Computed values

According to DFT (PBE), the (10-10) surface of Mg2SnZn3S3Se3 (space group P31m) (18.1 Å film) has an ionization energy of 4.82 eV.

At the PBE0@PBE level, a free-standing 2D crystal of GeP (space group C2/m) (layer number N = 1) shows an ionization energy of 6.28 eV.

According to DFT-LDA, the (10-11) TiO2 surface (space group P3121) (7.8 Å thick) has an ionization energy of 8.18 eV. Experiment gives TiO2 (phase not stated) an ionisation energy of 7.3 eV.

At the HSE06@PBE level, the (11-20) surface of wurtzite AlP (space group P63mc) (11.6 Å film) shows an ionization energy of 6.24 eV.

According to DFT (PBEsol), the (11-20) PbCdTe2 surface (space group R-3m) (6.6 Å thick) has an ionization energy of 4.61 eV.

At the HSE06@PBE level, a free-standing 2D crystal of CdI2-type HfS2 (layer number N = 1) shows an ionization energy of 6.89 eV.

According to DFT-LDA, the (11-20) MgCdSe2 surface (space group P3m1) (4.3 Å thick) has an ionization energy of 6.35 eV.

At the r2SCAN+rVV10 level, a sheet of 1T-SnSe2 (space group P-3m1) (5 layers) shows an ionization energy of 6.14 eV.

At the r2SCAN meta-GGA level, the (010) TlTaS3 surface (space group Pnma) (3.5 Å thick) shows an ionization energy of 6.59 eV.

At the HSE06@PBE level, a free-standing 2D crystal of orthorhombic SnSe (space group Pnma) (3-layer slab) shows an ionization energy of 4.73 eV. Experimentally, SnSe (orthorhombic (GeS-type, Pnma)) has an ionisation energy of 4.92 eV ((100) face, XPS secondary cut-off).

According to DFT-LDA, a sheet of ScSbSe2Te (space group R3m) (1 layer) (remark: doubtful) has an ionization energy of 6.14 eV.

According to MS2, the (110) surface of zinc-blende AlAs (space group F-43m) (8.0 Å film) has an ionization energy of 5.68 eV. In the lab, AlAs (F-43m) shows an ionisation energy of 6 eV.